First-principles data

Calculations on the (010) face of Cs2SbF5 (space group Cmcm) with band alignment in G0W0 (on r2SCAN's bands) yield an E_vac − E_VBM at the G0W0 level of 7.17 eV and an electron affinity χ of the lowest-energy surface from G_0W_0 of -1.02 eV.
Calculations on Sb4Te3Se3 (space group R3m) with HSE06 yield a calculated direct gap E_g^dir of 0.35 eV.
With r2SCAN, we obtain for the (113) face of Sc-Zn-Ga compound Sc3ZnGa2 (space group Cmcm) a surface formation energy of 1.23 J/m².
With r2SCAN+rVV10, we obtain for the Zr-Tc-In compound Zr3Tc2In (space group P-3m1) an atomic volume of 18.9 A^3/atom.
Calculations on Si2ON2 (space group Cmc21) with RPA on RPBE's orbitals, for r2SCAN's lowest face yield a surface energy in the random phase approximation of 2.09 J/m².
With r2SCAN, we obtain for the (0001) surface of Zr7Co3 (space group P63mc) (no spin) a surface formation energy of 1.88 J/m².
With r2SCAN, we obtain for barium aluminum oxide (BaAl2O4) (space group P6_322) a formation energy from the elements of -3.32 eV/atom. In experiments on BaAl2O4 (P63), the formation enthalpy is -2324 kJ/mol (298 K, Kubaschewski's thermochemical tables).
Calculations on ThHf2N4 (space group Cmcm) with r2SCANh yield an atomic volume of 13.2 A^3/atom.
With r2SCAN, we obtain for potassium yttrium copper oxide (KYCu2O4) (space group P4/mmm) a net magnetic moment μ of 0.00 μB/atom.
With r2SCAN+rVV10, we obtain for L12 ScRh3 a net magnetic moment μ of 0.00 μB/atom.
Calculations on the Mg-Sn compound MgSn3 (space group Pm-3m) with r2SCAN+rVV10 yield a crystal density of 6.28 g cm⁻³, a formation energy with respect to competing phases of 146 meV/atom, a cohesive energy (E_coh) of 3.01 eV/atom and a N(E_F) of 0.34 per eV per atom.
Calculations on the (112) face of Cd2TeSe (space group P-4m2) with r2SCAN yield an IP of 5.70 eV.